[DD-RSH-CAM] CaO (P63mc, no. 186): calculated direct band gap = 6.283 eV [expt.: CaO (phase not stated): smallest direct gap 6.88 eV (2 K, at X)]
[HSE06] Sc2CS (P63/mmc, no. 194) (remark: doubtful): calculated direct band gap = 1.346 eV
[PBE0] CaPtAs2O8 (C2/m, no. 12), -1% biaxial strain in the (001) plane: calculated direct band gap = 4.353 eV, energy difference ΔE with respect to the unstrained lattice = 1.169 meV per atom, mean in-plane stress σ∥ (positive = tensile) = -1.407 GPa
[r²SCAN] RbAg2YCl6 (R-3, no. 148): calculated direct band gap = 3.803 eV
[HSE06] BiNbO4 (C2/c, no. 15): calculated direct band gap = 3.868 eV [expt.: BiNbO4 (P-1): band gap 3.36 eV (powder, diffuse reflectance)]
[PBE0] spinel CdIn2O4 (Fd-3m), +0.5% uniaxial strain along [001]: calculated direct band gap = 3.316 eV, energy difference ΔE with respect to the unstrained lattice = 0.102 meV per atom, stress along the uniaxial loading direction (positive for tension) = 0.483 GPa
[HISS+SOC] MgCd3Hg2Te6 (P3m1, no. 156): calculated direct band gap = 0.878 eV
[HSE06] SnCN2 (P63/mmc, no. 194) (remark: doubtful): calculated direct band gap = 2.215 eV